DFT results

compound & symmetry & system & functional & remark & result & measured \\
\hline
Fe$_4$Pd$_4$Pt$_5$ & I4/m, No. 87 & - & SCAN+rVV10 & - & magnetization M 1.27 Bohr magnetons per atom & - \\
HgPbMn$_2$Te$_4$ & C2/m, No. 12 & - & PBEsol & - & formation enthalpy -0.09 eV atom⁻¹ & - \\
CaAgAs & P$\bar{6}$m2, No. 187 & - & LDA & - & Debye characteristic temperature from elastic data 271.6 K & CaAgAs (P-62m): Debye temperature 278 K (single crystal, calorimetric, low-temperature Cp/T fit with T^3 and T^5 terms) \\
CuSbS & Pmn2$_1$, No. 31 & - & HSE06 & - & calculated bandgap 0.00 eV & - \\
NpO2F2 & R-3m & - & r²SCAN+D3(BJ) & - & maximum local spin moment 0.790 μB & - \\
LaHg2Cd & Fm-3m & on the lattice of LaHg2Tl & PBEsol & - & VRH shear modulus G 15.33 GPa; Young's modulus (Voigt–Reuss–Hill average) 41.79 GPa; elastic stiffness c11 68.32 GPa; elastic stiffness c12 42.29 GPa; elastic stiffness c44 17.09 GPa; polycrystalline Poisson's ratio ν (Hill average) 0.363 & - \\
CsAgCdTe2 & I-4m2 & - & evGW0@r²SCAN & - & calculated smallest direct gap 2.125 eV; median of the energy distribution of optical transitions 5.552 eV & - \\
PbSrAsBr & R3m & - & r²SCAN+rVV10 & - & atomic volume 32.2 A^3/atom & - \\
Ge$_2$Si$_7$C & R3m, No. 160 & - & r2SCAN & - & mean density of states in a window of roughly ±0.2 eV centred on E$_F$ 0.037 states/eV per atom & - \\
CdZn$_3$O$_4$ & R$\bar{3}$m, No. 166 & - & AK13 & doubtful & orientationally averaged effective hole mass (harmonic average) 0.896 m₀ & - \\
MoTaNb$_2$W$_4$ & C2/m, No. 12 & - & RPA@r²SCAN & - & formation enthalpy -0.08 eV atom⁻¹ & - \\
Sn$_2$C$_9$Si$_5$ & R3m, No. 160 & - & PET-OMat-S (machine-learned potential) & without LO-TO splitting & maximum zone-center phonon frequency (no LO-TO splitting) 1035 cm⁻¹ & - \\
TaPdAg & I4mm & - & r2SCAN & doubtful: the cell is unstable against strain in DFT & elastic stiffness c11 198.7 GPa; elastic stiffness c12 228.9 GPa; elastic stiffness c13 151.7 GPa; elastic stiffness c33 285.5 GPa; elastic stiffness c44 80.18 GPa & - \\
MgZrGa$_6$ & Cm, No. 8 & - & HSE06 & doubtful: it includes the strain energy of another functional's geometry & formation enthalpy -0.27 eV atom⁻¹ & - \\
CdGeS$_2$ & P4/mmm, No. 123 & - & LDA (VWN) & - & mean density of states in a window of roughly ±0.2 eV centred on E$_F$ 0.097 states/eV per atom & - \\
Ag$_3$Cu$_3$Sn$_2$ & Pmmm, No. 47 & - & r2SCAN & - & atomic volume 16.5 A^3/atom & - \\
HfGe$_2$SiO$_8$ & Pmmn, No. 59 & - & PBEsol & - & calculated bandgap 1.84 eV & - \\
MnCoNi$_6$ & Pmm2, No. 25 & - & SevenNet-l3i5 (machine-learned potential) & - & frequency of the lowest Γ-point optical mode (negative values denote imaginary frequencies) 126.7 cm⁻¹ & - \\
Ru3AgCu4 & P2/m & - & PBEsol & - & mean Ru-site bond distance (CN = 12) 2.646 Å & - \\
MnFe$_4$Co$_3$ & Pmm2, No. 25 & - & PBEsol+DMFT & - & calculated bandgap 0.00 eV & - \\
Ta$_5$Sn & Cmmm, No. 65 & - & r2SCAN & - & atomic volume 18.5 A^3/atom & - \\
PdGe$_2$ & C2/m, No. 12 & - & PET-OMat-S (machine-learned potential) & - & atomic volume 18.2 A^3/atom & - \\
CuN$_3$ (copper(I) azide) & I4$_1$/amd, No. 141 & pressurized to 8 GPa & r²SCAN-L & - & calculated smallest direct gap 0.942 eV & CuN3 (I41/a) at ambient pressure: band gap 4.17 eV \\
ScAg$_2$SbS$_4$ & P2/m, No. 10 & - & HSE06 & - & calculated bandgap 0.96 eV & - \\
CoNi$_8$CuSn$_2$ & P3m1, No. 156 & - & r2SCAN & - & density 9.451 g/cm^3; mean distance to the closest neighbouring atom 2.426 Å; unit cell dimension a 4.076 Å; length of lattice vector c 10.13 Å; mean Co-site bond distance (CN = 8) 2.447 Å & - \\
In$_3$Al$_2$P$_2$Sb$_3$ & R3m, No. 160 & ε_[1$\bar{1}$00] = -1.2%, uniaxial & PBEsol & - & calculated bandgap 0.00 eV & - \\
Ti$_3$Sn & Cmcm, No. 63 & shear strain of +1.12% between the [100] and [010] directions & PET-MAD-S 1.6 (machine-learned potential) & doubtful: this method may have relaxed the cell to another structure than the given one & strain-induced change in total energy 0.079 meV per atom; shear stress σ$_s$ 0.096 GPa & - \\
NbMnAl & P6$_3$/mmc, No. 194 & spin-restricted & rev-vdW-DF2 & - & mean density of states in a window of roughly ±0.4 eV centred on E$_F$ 1.440 states/eV per atom & - \\
Zr$_3$Ni$_4$Si$_3$Ge & Imm2, No. 44 & biaxial ε$_∥$ = -1%, (001) plane & optB86b-vdW & - & mean density of states in a window of roughly ±0.4 eV centred on E$_F$ 0.408 states/eV per atom & - \\
Ti2Rh & I4/mmm & -1.5% uniaxial strain along [001] & MS-PBEl & - & atomic volume 15.2 A^3/atom & - \\
AsNi$_2$GaO$_6$ & R3, No. 146 & - & evGW0@r²SCAN & - & calculated smallest direct gap 2.945 eV & - \\
C$_7$H$_9$NO$_2$Se & P1, No. 1 & ε_[001] = -1.2%, uniaxial & r²SCAN+D3(BJ) & - & strain-induced change in total energy 0.147 meV per atom; uniaxial tensile stress (negative in compression) -0.530 GPa & - \\